Calculated properties

crystal & symmetry & system & theory & remark & net magnetization [μ_B/atom] & observed \\
\hline
Co₂Fe₂Mn₃ & Fmmm, orthorhombic & at 6 GPa & r²SCAN & doubtful: the run may have ended in a false, metastable or unconverged electronic or spin state & 2.08 & - \\
IrCr2SbO8 & Cmmm & +1.5% uniaxial strain along [001], other dimensions held & r²SCAN & doubtful & 0.33 & - \\
F₆MoNaTl₂ & Fm3̄m, cubic & - & r²SCAN & - & 0.30 & - \\
Co8Pt & I4/mmm & -0.5% uniaxial strain along [110] & r²SCAN & - & 1.67 & - \\
Y2Co5P2 & P4/mmm & +3% biaxial strain in the (001) plane, other dimensions held & r²SCAN & doubtful & 0.28 & - \\
AlFeSn & I4mm, tetragonal & - & r²SCAN & - & 0.33 & - \\
MnNbPd₆ & P4/mmm, tetragonal & - & r²SCAN & - & 0.58 & - \\
BaCrF6 & Fm-3m & on the lattice of SrCrF6 & SCAN+rVV10 & - & 0.25 & - \\
AgCoCu₂ & P2/m, monoclinic & - & PBEsol & - & 0.35 & - \\
Cl₆Cs₂Re & Fm3̄m, cubic & - & LDA & - & 0.33 & - \\
Mo₂O₁₂Y₅ & C2/m, monoclinic & -1.5% uniaxial strain along [100] & PBEsol & - & 0.05 & - \\
Ca₃GdNP₂ & Immm, orthorhombic & - & r²SCAN & - & 1.00 & - \\
AgBiNi₃Pd₃ & Amm2, orthorhombic & spins ferromagnetic & PBEsol & - & 0.11 & - \\
CoCu & R3̄m, rhombohedral & at 10 GPa & LAK & - & 0.90 & - \\
S₃SeVZr & Pm, monoclinic & -0.75% uniaxial strain along [010] & HSE06 & - & 0.17 & - \\
CoK₅O₂Se & P4/mmm, tetragonal & - & DD-r2SCANH & - & 0.22 & - \\
GdMnRuGe2 & I-4m2 & - & PBEsol & - & 0.86 & - \\
L12 Fe3Ga & Pm-3m & +0.75% uniaxial strain along [111] & PBEsol+SOC & - & 1.72 & - \\
Cu₃Ti₂ & P4/nmm, tetragonal & - & SOGGA & - & 0.06 & - \\
In2PbMnCl6 & R-3 & - & PBEsol+SOC & - & 0.50 & - \\
Ca2CrSbO6 & C2/m & spins up-up-down & r²SCAN & - & 0.10 & Ca2CrSbO6 (P21/c): saturation moment per atom = 0.236 μB (powder, 5 K, magnetometry) \\
Ge₂Rh₂U & Fmmm, orthorhombic & - & LDA & - & 0.00 & - \\
Ru₂Si₂U & I4/mmm, tetragonal & - & PBEsol+SOC & not the ground state & 0.00 & - \\
RuF2Cl2 & Cmmm & on the lattice of RuF2Br2 & MS-PBEl & - & 0.40 & - \\
AuHgNi₁₀ & C2/m, monoclinic & +6.75% shear strain between [010] and [100] & HSE12s & doubtful: the cells may be in different spin or electronic states, so their differences needn't come from the stated change & 0.76 & - \\
AuCoNa₂O₄ & Pm, monoclinic & - & DD-r2SCANH & - & 0.00 & - \\
Al₄Co₃ & I4/mmm, tetragonal & +1.5% biaxial strain in the (001) plane, other dimensions held & PBEsol & - & 0.35 & - \\
Br₄CsF₂TlV & I4̄m2, tetragonal & - & TM & - & 0.11 & - \\
C₈H₃₂B₆CrO₂ & P2₁/c, monoclinic & at 6 GPa & rVV10 & not the ground state; doubtful: a reported test of magnetic order or of stability may not show what is said of it & 0.04 & - \\
FeNi₄Pt & C2/m, monoclinic & +3.6% shear strain between [001] and [010] & r²SCAN & - & 1.04 & - \\
CuF₆Sn & P3̄1c, trigonal & - & LDA+U & - & 0.12 & - \\
AuMn₅Pt₄ & P4/mmm, tetragonal & spins alternating (100) planes & HSE06 & - & 0.00 & - \\